Computed values

LaSeF (P-6m2) by PBEsol → atomic volume 21 Å3/atom
1T-PtS2 (P-3m1), at 1.5 GPa by PET-OMat-S+D3(BJ) (machine-learned potential) → atomic volume 17 Å3/atom; vs measured: PtS2 (P-3m1) at ambient pressure: volume 18.26 Å³/atom (diffraction)
PdAuIn4 (P4/mmm) by optB88-vdW → atomic volume 24 Å3/atom
FrRb3Br4 (Cmmm) by PET-MAD-S 1.6 (machine-learned potential) → atomic volume 45 Å3/atom
SnSbAs2 (Cm) by LDA → atomic volume 24 Å3/atom
SrAg2P2 (I4/mmm) by LDA → atomic volume 19 Å3/atom
Zn5Cu4 (I4/mmm), at 16 GPa by r2SCAN → atomic volume 11 Å3/atom
Sr2AlO3H (I4mm), +3% biaxial strain in the (110) plane by SevenNet-0 (machine-learned potential) → atomic volume 14 Å3/atom